DFT results

Task: estimate the r2SCAN+rVV10 result for orthorhombic Bi₂Se₃ [Pnma, #62] (treated as non-magnetic).
Answer: V/N 28.4 Å³ per atom
In experiments on Bi2Se3 (Pnma), the volume is 28.11 Å³/atom (diffraction).

Q: What does DFT (r2SCAN) give for Nb2V5MnSiB4 [P4/mcc]?
A: The calculated density is 6.48 g/cc, the signed distance to the hull of all other phases (positive above) is 48 meV per atom, the crystal binding energy relative to isolated atoms is 6.01 eV atom⁻¹ and the DOS at E_F is 0.28 per eV per atom.